| Compound | Symmetry | Functional | Result | lab value |
|---|---|---|---|---|
| Cr2H11N5 | Pm | r2SCAN+rVV10 | max. atomic moment 2.18 μB; μ0M 0.00 T; min(E_non-FM) − EFM -144 meV per magnetic atom | - |
| USi2B2 | C2/m | DFT (r2SCAN) | net spin moment 0.00 Bohr magnetons per atom | - |
| KCrSnS4 | Pm | DFT (r2SCAN) | max. atomic moment 2.78 μB; μ0M 0.00 T; min(E_non-FM) − EFM -20 meV per magnetic atom | - |
| GaLiI3 | P63/mcm | r2SCAN+rVV10 | E_form -0.84 eV per atom | - |
| Pd2FeNaO6 | P21/m | r2SCAN+U | cell volume per atom 13.2 Å³/atom | - |
| CrOF | Pmmn | hybrid DFT (HSE06) | calculated band gap Eg 4.09 eV | - |
| Tc3VO8Cl4 | Pm | r2SCAN+rVV10 | net spin moment 0.00 Bohr magnetons per atom | - |
| Bi2CsF7 | P-3m1 | r2SCAN+rVV10 | ρ_calc 7.14 g cm⁻³; energy relative to competing phases 84 meV atom⁻¹; cohesive energy (E_coh) 3.90 eV per atom | - |
| VTiNaO4 | P21/m | DFT (r2SCAN) | modulus of elasticity in shear 41 GPa; E-modulus 105 GPa | - |
| PtCo4Zr | F-43m | DFT (r2SCAN) | max. atomic moment 1.88 μB; μ0M 1.00 T; unsigned degree of spin polarisation at EF 60 %; min(E_non-FM) − EFM 97 meV per magnetic atom | - |
| K3As2F9 | P321 | r2SCAN+rVV10 | calculated Eg (direct) 4.86 eV | - |
| MnK2Br5 | P4/mmm | r2SCAN+U | E_form -1.43 eV per atom | - |
| PdBr2Cl | Immm | hybrid DFT (HSE06) | calculated band gap Eg 0.00 eV | - |
| ZrCuKS3 | Cmcm | DFT (r2SCAN) | modulus of elasticity in shear 28 GPa; E-modulus 69 GPa | - |
| La3(CN2)4Br | P21/m | r2SCAN+rVV10 | modulus of elasticity in shear 34 GPa; E-modulus 90 GPa | - |
| Lu3SnN | Pm-3m | DFT (r2SCAN) | net spin moment 0.00 Bohr magnetons per atom | - |
| ThC2O6 | P42/nmc | r2SCAN+rVV10 | calculated Eg (direct) 4.91 eV | - |
| CrRb2F6 | P-3m1 | r2SCAN+U | cell volume per atom 15.6 Å³/atom | CrRb2F6 (Fm-3m): volume = 17.20 Å³/atom (diffraction) |
| BaBr2O6 | Fdd2 | DFT (r2SCAN) | ρ_calc 4.00 g cm⁻³; energy relative to competing phases 131 meV atom⁻¹; cohesive energy (E_coh) 3.15 eV per atom | - |
| Cr2FeLiO7 | C2 | r2SCAN+U | net spin moment 0.27 Bohr magnetons per atom | - |
| TaCCl4F4 | P1 | r2SCAN+rVV10 | cell volume per atom 20.8 Å³/atom | - |
| Li2GeO3 | Cmc21 | DFT-PBE | cell volume per atom 11.0 Å³/atom | volume = 10.66 Å³/atom (diffraction) |
| PdS | P4/mmm | r2SCAN+rVV10 | cell volume per atom 23.6 Å³/atom | PdS (P42/m): volume = 17.08 Å³/atom (diffraction) |
| TaHgKTe4 | I222 | DFT (r2SCAN) | E_form -0.50 eV per atom | - |